Computed values

Compound, Symmetry, lab value, Method, Result
Sr2SCl2, P63mc, -, HSE06, computed direct band gap 5.26 eV
CuGaGeS4, I-4, -, HSE06, computed direct band gap 2.76 eV
CsBa4Au3Sb2, R3m, -, HSE06, computed direct band gap 0.64 eV
Cs3AuC4, R-3m, -, HSE06, computed direct band gap 3.88 eV; crystal density 4.20 g/cm³; energy relative to the most stable decomposition products 339 meV/atom
K2CoO3, Cmcm, -, HSE06, computed direct band gap 2.37 eV; crystal density 3.41 g/cm³
CsAuO, I4/mmm, -, HSE06, computed direct band gap 2.50 eV
LuAgAu2O4, P-1, -, HSE06, computed direct band gap 2.38 eV
CuZnO2, Pmma, -, r2SCAN, computed direct band gap 0.87 eV
TlPt2S3, P-3m1, -, HSE06, computed direct band gap 1.34 eV
HPO3, P21, -, r²SCAN+D4, computed direct band gap 6.98 eV
Tl3SeF, Cmcm, -, HSE06, computed direct band gap 1.43 eV
CsLi2BP2, I4/mmm, -, HSE06, computed direct band gap 2.57 eV
Tl4Ge2Te5, P-1, -, HSE06, computed direct band gap 0.22 eV
Li3CuSiO4, Fmm2, -, HSE06, computed direct band gap 4.90 eV
KCuS, Cmcm, -, HSE06, computed direct band gap 2.67 eV
K2NaVO4, I-4, -, HSE06, computed direct band gap 5.53 eV
Sr2CaSnSe4, Cmmm, -, r2SCAN, computed direct band gap 2.17 eV
SrMgC4, R32, -, HSE06, computed direct band gap 3.89 eV
RbAlSe2, I-4m2, -, HSE06, computed direct band gap 3.01 eV
NaBiTi2O6, Cmc21, "NaBiTi2O6 (alloy, R3c): band gap 3.26 eV (diffuse reflectance)", HSE06, computed direct band gap 4.08 eV
Sn2SbS2I3, Cmc21, "Sn2SbS2I3 (orthorhombic, Cmcm): band gap 1.65 eV", HSE06, computed direct band gap 1.36 eV
PbGeS3, P21/c, band gap 2.57 eV (monoclinic), r2SCAN, computed direct band gap 2.36 eV
Cs2SnS3, C2/m, -, HSE06, computed direct band gap 3.48 eV
IrSBr5, P-1, -, HSE06, computed direct band gap 1.98 eV
AlNbSe4Br4, P-1, -, HSE06, computed direct band gap 0.48 eV
Sr4Ta2O9, P-3m1, -, HSE06, computed direct band gap 5.04 eV; crystal density 6.21 g/cm³
CsBi2O3I, R3m, -, HSE06, computed direct band gap 4.22 eV
Ag2S, P4/nmm, Ag2S (P21/c): band gap 1.1 eV, r²SCAN+D4, computed direct band gap 1.67 eV
PbSnSe2, Pmn21, -, r²SCANh, computed direct band gap 1.69 eV; crystal density 6.90 g/cm³
HfSeS, P3m1, -, HSE06, computed direct band gap 2.46 eV
elpasolite Cs2NaScF6, -, -, HSE06, computed direct band gap 9.43 eV; crystal density 4.21 g/cm³; energy relative to the most stable decomposition products -31 meV/atom
Tl2CrNbCl6, C2/m, -, r2SCAN, computed direct band gap 0.59 eV